Calculated properties

DFT (PBEsol) run on wurtzite MgTe (P63mc), (10-10) surface, 7.9 Å film finished: ionization potential (IP) = 5.90 eV
DFT (PBE) run on Zr2CN (C2/m, #12), (010) facet, film thickness 4.9 Å finished: surface energy γ = 3.07 J/m^2
PET-OMat-S (machine-learned potential) run on Hf2TiC3 (Immm, #71), (001) facet, film thickness 19.1 Å finished: surface energy γ = 3.13 J/m^2
revPBE run on fluorite-type CoSi2 (Fm-3m), (311) surface, 9.6 Å film (remark: doubtful: it includes the strain energy of another functional's geometry) finished: surface energy γ = 1.86 J/m^2
PBE+D3 run on Sb2Te3 (R-3m, #166), ultrathin sheet, 2-layer-thick film finished: conduction band minimum below the vacuum level = 4.26 eV
revTPSS run on δ-TiH2, Hf_Ti center, site fraction 1/16 (remark: doubtful: it includes the strain energy of another functional's geometry) finished: ΔE_sub = 0.05 eV
DFT-LDA run on face-centered cubic Pd, (001) facet, film thickness 9.8 Å finished: near-Fermi-level density of states (DOS, window half-width ≈ 0.2 eV) = 2.151 states/eV per atom
r2SCAN+D3(BJ) run on wurtzite MgSe, (11-20) facet, film thickness 4.2 Å finished: conduction band minimum below the vacuum level = 2.94 eV
DFT (PBE) run on Hf4Ni4AlSn (P4/m, #83) (remark: doubtful: the cell and its end members may not have kept one structure) finished: enthalpy of mixing ΔH_mix from the P4/mbm end members Hf2Ni2Sn and Hf2Ni2Al = -8.539 meV atom⁻¹
PET-OMat-S (machine-learned potential) run on YSc2N3 (C2/m, #12) finished: modulus of rigidity (Hill average) = 132.2 GPa, VRH-averaged elastic modulus E = 316.0 GPa, ν (Hill average) = 0.196, longitudinal sound velocity vl (polycrystalline) = 8.499 km s⁻¹, transverse acoustic velocity vT in polycrystalline form = 5.228 km s⁻¹, Debye temperature from elastic wave velocities = 737.3 K
MACE-MPA-0 (machine-learned potential) run on HfZrTi4N6 (Pm, #6) finished: cell volume per atom = 10.5 Å^3/atom
HSE06@PBE run on ordered Sr0.5Ca0.5Zn2P2 (C2/m, #12), (010) facet, film thickness 4.0 Å finished: calculated minimum direct band gap = 2.336 eV
r2SCAN meta-GGA run on Ba3Sr2Ta2Nb2O15 (P3m1), neutral Nb interstitial, 24-atom cell (remark: doubtful) finished: net spin magnetisation per cell = 0.005 μ_B, highest spin magnetic moment among all atomic sites = 0.010 μ_B
PBE0@PBE run on ordered In0.5Al0.25Ga0.25P (Cm, #8), (010) facet, film thickness 4.0 Å finished: calculated bandgap energy = 3.35 eV; vs experiment: bulk In0.5Al0.25Ga0.25P (alloy, F-43m): band gap = 2.25 eV (disordered alloy, at direct-indirect crossover composition)
DFT (PBE) run on Ag (Cmcm) finished: cell volume per atom = 17.9 Å^3/atom; vs experiment: Ag (Fm-3m): volume = 16.87 Å³/atom (diffraction)
AM05 run on Co2Al5 (P63/mmc, #194) finished: near-Fermi-level density of states (DOS, window half-width ≈ 0.4 eV) = 0.278 states/eV per atom